First-principles data

1. Fe2CoSi [I-4m2]: GGA-PBEsol volume per atom 10.6 Å³/atom
2. trigonal GaB2NSb2 [P3m1]: PET-OMAD-S (machine-learned potential) volume per atom 15.9 Å³/atom
3. LaTaO4 [Cmc21]: SevenNet-l3i5 (machine-learned potential) volume per atom 14.1 Å³/atom [lab value: volume 13.70 Å³/atom (diffraction)]
4. monoclinic Sc2InAlN4 [P2/m]: r²SCAN volume per atom 11.0 Å³/atom
5. ScPd2Si2 [I4/mmm]: HSE volume per atom 15.9 Å³/atom
6. tetragonal SnGe2SiTe8 [P-4]: GGA-PBEsol volume per atom 33.4 Å³/atom
7. La6InAgZn4 [I4/mmm], +2.4% uniaxial strain along [001]: HSE12 volume per atom 28.2 Å³/atom
8. tetragonal MoFe3Si2 [P4/mmm], +0.8% uniaxial strain parallel to [001]: MACE-MPA-0 (machine-learned potential) volume per atom 11.0 Å³/atom
9. rhombohedral Al5P2As2Bi [R3m], (0001) biaxial strain, ε = -1%: GFN1-xTB (tight binding) volume per atom 23.8 Å³/atom
10. tetragonal KHI2 [I4/mcm], (001) biaxial strain, ε = +3%: vdW-DF3-opt1 volume per atom 33.3 Å³/atom
11. tetragonal Zr2TiGa [P4/mmm]: SCAN+rVV10 volume per atom 18.8 Å³/atom
12. ZrAg2Ga [I4/mmm]: OFR2 volume per atom 17.7 Å³/atom
13. orthorhombic In2B4N3P3 [C222]: GGA-PBEsol volume per atom 11.7 Å³/atom
14. orthorhombic FeNi4 [Immm]: SOGGA volume per atom 10.5 Å³/atom
15. cubic W3In [Pm-3n]: MS-PBEl volume per atom 16.5 Å³/atom
16. tetragonal Ba2Mg2As2O [I4/mmm]: GGA-PBEsol volume per atom 23.1 Å³/atom